Calculated properties

With r²SCAN+rVV10, we obtain for C12H16K2N12O16Zn (space group C2/m, no. 12) (remark: without LO-TO splitting) a highest Γ-point phonon frequency of 3451 cm⁻¹.
With r²SCAN+U, we obtain for Mn4SiO7 (space group P6_3, no. 173) (remark: without LO-TO splitting) a highest Γ-point phonon frequency of 938 cm⁻¹.
With r2SCAN, we obtain for IrYSi (space group Pnma, no. 62) (remark: without LO-TO splitting) a highest Γ-point phonon frequency of 360 cm⁻¹.
Calculations on Fe2Na3Cl8 (space group C2/m, no. 12) with r²SCAN+U+rVV10 (remark: has imaginary modes; without LO-TO splitting) yield a highest Γ-point phonon frequency of 342 cm⁻¹.
With r2SCAN, we obtain for monazite-type BiPO4 (space group P21/c) (remark: without LO-TO splitting) a highest Γ-point phonon frequency of 1068 cm⁻¹. When it is measured, the highest zone-centre phonon is 1076 cm⁻¹ (FTIR of powder).
With r2SCAN, we obtain for apatite-type V3Sr5O12F (remark: without LO-TO splitting) a highest Γ-point phonon frequency of 907 cm⁻¹.
Calculations on Ga2BaSiS6 (space group P1, no. 1) with r2SCAN (remark: without LO-TO splitting) yield a highest Γ-point phonon frequency of 539 cm⁻¹.
Calculations on CsTe2O6 (space group R-3m, no. 166) with r2SCAN (remark: without LO-TO splitting) yield a highest Γ-point phonon frequency of 733 cm⁻¹.
With r2SCAN, we obtain for Ho3PON4 (space group I4/mcm, no. 140) (remark: has imaginary modes; without LO-TO splitting) a highest Γ-point phonon frequency of 965 cm⁻¹.
With r2SCAN, we obtain for K2S2O5 (space group P2_1/m, no. 11) (remark: without LO-TO splitting) a highest Γ-point phonon frequency of 1177 cm⁻¹.
With r2SCAN, we obtain for RuCu2Sr3O9 (space group P-3m1, no. 164) (remark: has imaginary modes; without LO-TO splitting) a highest Γ-point phonon frequency of 721 cm⁻¹.
With r²SCAN+U, we obtain for Ruddlesden-Popper Ni2K3F7 (remark: without LO-TO splitting) a highest Γ-point phonon frequency of 459 cm⁻¹.
Calculations on Mn2SrF6 (space group C2/m, no. 12) with r²SCAN+U (remark: without LO-TO splitting) yield a highest Γ-point phonon frequency of 440 cm⁻¹.
Calculations on SnF4 (space group I4/mmm, no. 139) with r²SCAN+rVV10 (remark: without LO-TO splitting) yield a highest Γ-point phonon frequency of 676 cm⁻¹.
Calculations on MnSb2O6 (space group P-31m, no. 162) with r²SCAN+U (remark: without LO-TO splitting) yield a highest Γ-point phonon frequency of 657 cm⁻¹.
With r²SCAN+U, we obtain for MnZn2F6 (space group R3, no. 146) (remark: without LO-TO splitting) a highest Γ-point phonon frequency of 488 cm⁻¹.
With r²SCAN+rVV10, we obtain for Si2Se (space group Cmcm, no. 63) (remark: without LO-TO splitting) a highest Γ-point phonon frequency of 530 cm⁻¹.
With r2SCAN, we obtain for SnCrAgSe4 (space group Imma, no. 74) (remark: without LO-TO splitting) a highest Γ-point phonon frequency of 269 cm⁻¹.
Calculations on TiPt2S6 (space group C2/m, no. 12) with r²SCAN+rVV10 (remark: has imaginary modes; without LO-TO splitting) yield a highest Γ-point phonon frequency of 359 cm⁻¹.
Calculations on Sc2(SO3)3 (space group P63/m) with r2SCAN (remark: without LO-TO splitting) yield a highest Γ-point phonon frequency of 1091 cm⁻¹.
With r²SCAN+rVV10, we obtain for GeAs4Se7 (space group P-3m1, no. 164) (remark: has imaginary modes; without LO-TO splitting) a highest Γ-point phonon frequency of 252 cm⁻¹.
With r²SCAN+U, we obtain for V3Zn2O8 (space group C2/m, no. 12) (remark: without LO-TO splitting) a highest Γ-point phonon frequency of 723 cm⁻¹.
With r²SCAN+rVV10, we obtain for Ag2S3 (space group Fdd2) (remark: has imaginary modes; without LO-TO splitting) a highest Γ-point phonon frequency of 446 cm⁻¹.
With r2SCAN, we obtain for parawollastonite (CaSiO3) (space group P2_1/c, no. 14) (remark: without LO-TO splitting) a highest Γ-point phonon frequency of 1133 cm⁻¹.
With r2SCAN, we obtain for WY6O12 (space group R-3, no. 148) (remark: without LO-TO splitting) a highest Γ-point phonon frequency of 797 cm⁻¹.
Calculations on Mo4SrBa3O16 (space group P1, no. 1) with r2SCAN (remark: without LO-TO splitting) yield a highest Γ-point phonon frequency of 911 cm⁻¹. When Mo4SrBa3O16 (alloy, I41/a) is measured, the highest zone-centre phonon is 892 cm⁻¹ (FT-Raman).
With r2SCAN, we obtain for ZrYF7 (space group P2_1, no. 4) (remark: without LO-TO splitting) a highest Γ-point phonon frequency of 636 cm⁻¹.
Calculations on VGaInF6 (space group P312, no. 149) with r²SCAN+U (remark: without LO-TO splitting) yield a highest Γ-point phonon frequency of 504 cm⁻¹.
Calculations on Ba2GaTe4 (space group P21/m) with r²SCAN+rVV10 (remark: has imaginary modes; without LO-TO splitting) yield a highest Γ-point phonon frequency of 222 cm⁻¹.
Calculations on Ag2LaF6 (space group C2/m, no. 12) with r2SCAN (remark: has imaginary modes; without LO-TO splitting) yield a highest Γ-point phonon frequency of 458 cm⁻¹.
Calculations on InSbO4 (space group Cmmm) with r2SCAN (remark: without LO-TO splitting) yield a highest Γ-point phonon frequency of 764 cm⁻¹.
With r2SCAN, we obtain for Re2SrBa3O9 (space group P6_3/m, no. 176) (remark: without LO-TO splitting) a highest Γ-point phonon frequency of 803 cm⁻¹.